1. SrMg4Ge3 (space group P4/mmm): DFT (r2SCAN) bulk modulus 54 GPa
2. boron nitride (space group P-6m2), +1.5% axial strain along [0001] at fixed cross-section: hybrid DFT (HSE06) computed energy band gap 5.68 eV [experiment: unstrained BN (P-6m2): optical gap = 6.04 eV (deep-UV cryogenic micro-photoluminescence of the exciton)]
3. La2CuSi (space group Pmm2): mBEEF density of states within about 0.2 eV of the Fermi energy 0.658 states/eV per atom, avg. Fermi velocity v_F 2.577 10⁵ m/s
4. YZnAs (space group P-6m2): WC density of states within about 0.2 eV of the Fermi energy 0.189 states/eV per atom, avg. Fermi velocity v_F 4.595 10⁵ m/s
5. chalcopyrite silver thiogallate: DFT-PBEsol lowest ω_opt(Γ) (< 0 if imaginary) 34.96 cm^-1, mean phonon thermal conductivity κ_ph at a temperature of 300 K 1.708 W m⁻¹ K⁻¹, κ_lat ⊥ c at 300 K 1.790 W m⁻¹ K⁻¹ [experiment: thermal conductivity = 1.4 W/(m K) (chalcopyrite), thermal conductivity = 1.5 W/(m K) (in the basal plane, 293 K)]
6. Nb2TiCN2 (space group I4/mmm): DFT-PBEsol average volume per atom 10.4 A^3/atom
7. CdZn3S3Te (space group P3m1), at 1 GPa: Stillinger-Weber (force field) (remark: without LO-TO splitting) highest optical phonon frequency at Γ 449 cm^-1
8. Zn5S2Se3 (space group Imm2): DFT-PBEsol average volume per atom 21.0 A^3/atom
9. RbMgAgTe2 (space group I-4m2): DFT-PBEsol electron effective mass 0.15 mₑ
10. Hf2ZrTiN4 (space group P3m1): DFT (r2SCAN) computed energy band gap 0.00 eV
11. NaK2Cl3 (space group I4/mmm): MS0 average volume per atom 28.5 A^3/atom
12. ZnYSn2 (space group P4/mmm): hybrid DFT (HSE06) lowest ω_opt(Γ) (< 0 if imaginary) 76.77 cm^-1